DFT results

[vdW-DF3-opt1] ordered Cd0.25Hg0.75TlCl (space group I-42m, tetragonal) (remark: doubtful: it includes the strain energy of another functional's geometry): formation energy from the elements = -0.68 eV atom⁻¹
[SCAN] AgLiTe (space group Cmme, orthorhombic): formation energy from the elements = -0.54 eV atom⁻¹
[DFT (PBEsol)] Ag7P (space group Fm-3m, cubic) (remark: without LO-TO splitting): highest-frequency Γ mode without LO–TO splitting = 186 1/cm
[MS-B86bl] Ni2ZrP2 (space group I4/mmm, tetragonal), -0.5% biaxial strain in the (100) plane: cell volume per atom = 12.8 Å³/atom
[vdW-DF-C09] PbS2 (space group P6_3mc, hexagonal) (remark: doubtful: it relaxed to a cell whose proportions differ from the given one's by over 8%): average DOS within approximately ±0.4 eV of the Fermi level = 0.495 states/eV per atom
[PET-MAD-S 1.6 (machine-learned potential)] Ti3HfCN (space group Amm2, orthorhombic): formation energy from the elements = -1.10 eV atom⁻¹
[hybrid DFT (HSE06)] HfTi5CN5 (space group P3m1, trigonal): formation energy from the elements = -1.68 eV atom⁻¹
[RPA@r2SCAN] MoTiN2 (space group Pnnm, orthorhombic) (remark: doubtful: it includes the strain energy of another functional's geometry): formation energy from the elements = -0.98 eV atom⁻¹
[HSE06+D3(BJ)] CoAsO4 (space group C2/m, monoclinic), +2.4% biaxial strain in the (100) plane, other dimensions held: frequency of the lowest Γ-point optical mode (negative values denote imaginary frequencies) = 239.8 1/cm
[AM05] CuCeGe (space group P6_3/mmc, hexagonal), -1.6% biaxial strain in the (0001) plane: average DOS within approximately ±0.2 eV of the Fermi level = 2.533 states/eV per atom, spin polarization P close to the Fermi level = 74.01 %, largest single-site spin moment (m_max) = 0.686 μ_B, ΔE vs. the undeformed cell = 3.413 meV per atom, average in-plane stress (σ_xx + σ_yy)/2 (tensile > 0) = -1.791 GPa [observed: unstrained CuCeGe (P63/mmc): ordered moment = 1.11 μB (for Ce, 1.5 K, neutron powder diffraction)]
[r2SCAN+SOC] wolframite-type NbScO4 (space group P2/c, monoclinic), -2% uniaxial strain along [001]: ΔE vs. the undeformed cell = 3.187 meV per atom, axial stress under uniaxial loading (tensile positive) = -4.349 GPa
[PET-MAD-S 1.6 (machine-learned potential)] InPtCu2 (space group I4/mmm, tetragonal): VRH shear modulus G = 53.84 GPa, VRH Young's modulus = 143.4 GPa, elastic stiffness constant C11 = 197.4 GPa, elastic stiffness constant C12 = 129.1 GPa, elastic stiffness constant C13 = 117.0 GPa, elastic stiffness constant C33 = 167.6 GPa
[HISS] Al3CuTiPt (space group Pmm2, orthorhombic): calculated band-gap energy = 0.00 eV
[DFT (r2SCAN)] GaCuTa4 (space group I422, tetragonal): unit-cell edge length a = 6.252 Å, unit-cell parameter c = 5.014 Å, theoretical density = 14.52 g/cm3, mean distance to the closest neighbouring atom = 2.618 Å
[optB86b-vdW+SOC] CuC2N2O2 (space group P-1, triclinic) (remark: not the ground state): largest single-site spin moment (m_max) = 0.049 μ_B
[WC] ilmenite CdSnO3 (space group R-3): cell volume per atom = 13.2 Å³/atom
[r2SCAN-L] Li2Ga2S2TeSe (space group C2): electron effective mass = 0.35 m0
[DFT (r2SCAN)] CuGeSbTe (space group R3m, rhombohedral), +3.6% shear strain between [0001] and [11-20] (remark: without LO-TO splitting): highest-frequency Γ mode without LO–TO splitting = 236 1/cm
[HSE03] La2Ta3NbRu6 (space group I4mm): cell volume per atom = 18.0 Å³/atom
[HSE06+D3(BJ)] ordered Zr0.75Ti0.25S2 (space group R-3m, rhombohedral), at 8 GPa: calculated lowest direct band-gap energy E_dir = 0.323 eV
[N12] IrIn2 (space group Fm-3m): compression modulus = 115 GPa
[EAM (force field)] Cu3AgNi (space group Imm2, orthorhombic), +3% biaxial strain in the (001) plane: cell volume per atom = 13.4 Å³/atom
[vdW-DF] MgAgAl4 (space group C2/m), +2.4% biaxial strain in the (001) plane: cell volume per atom = 18.7 Å³/atom
[BEEF-vdW] SnPbSe2 (space group Cm, monoclinic): cell volume per atom = 31.5 Å³/atom